{"compound": "kagome FeGe", "method": "r2SCAN+D4", "remark": "in its own antiferromagnetic order", "magnetization M [μB/atom]": 0.00, "lab value": "FeGe (cubic B20, P213): saturation moment per atom = 0.5 μB"}
{"compound": "o-Fe7C3", "space_group": "Pnma", "method": "AM05", "effective isotropic shear modulus μ [GPa]": 110, "E_iso [GPa]": 290, "ν (polycrystalline)": 0.317, "c11 [GPa]": 389, "c12 [GPa]": 178, "c13 [GPa]": 191}
{"compound": "rubidium gold chloride RbAuCl4", "space_group": "C2/c", "method": "B3LYP", "calculated direct gap Eg^dir [eV]": 3.53}
{"compound": "hexagonal Sc3In", "method": "revPBE", "formation energy from the elements [eV per atom]": -0.29}
{"compound": "indium telluride In2Te3", "space_group": "Imm2", "method": "optB86b-vdW", "formation energy from the elements [eV per atom]": -0.26, "lab value": "In2Te3 (β, F-43m): formation enthalpy = -199 kJ/mol"}
{"compound": "TiBr4", "space_group": "Pa-3", "method": "rVV10", "cell volume per atom [Å³/atom]": 33.8, "lab value": "volume = 35.67 Å³/atom (diffraction)"}
{"compound": "CsGeB3O7", "space_group": "Pna21", "method": "GGA-PBEsol", "calculated bandgap energy [eV]": 4.73, "lab value": "band gap = 5.76 eV"}
{"compound": "C15 MgCu2", "method": "vdW-DF-cx", "lattice parameter a [angstrom]": 6.979, "lab value": "a = 7.02 Å (Cu2Mg type)"}
{"compound": "wolframite-type MgWO4", "space_group": "P2/c", "method": "GGA-PBE", "c33 [GPa]": 267, "c44 [GPa]": 65.2, "c66 [GPa]": 32.6}
{"compound": "tenorite (CuO)", "method": "optB86b-vdW", "magnetization M [μB/atom]": 0.00}
{"compound": "rock-salt LaN", "space_group": "Fm-3m", "method": "revPBE+D3", "formation energy from the elements [eV per atom]": -1.37, "lab value": "formation enthalpy = -72 kcal/mol (298 K)"}
{"compound": "AlVTe2O8", "space_group": "P21/c", "method": "LAK", "cell volume per atom [Å³/atom]": 13.4, "lab value": "volume = 13.05 Å³/atom (298 K, diffraction)"}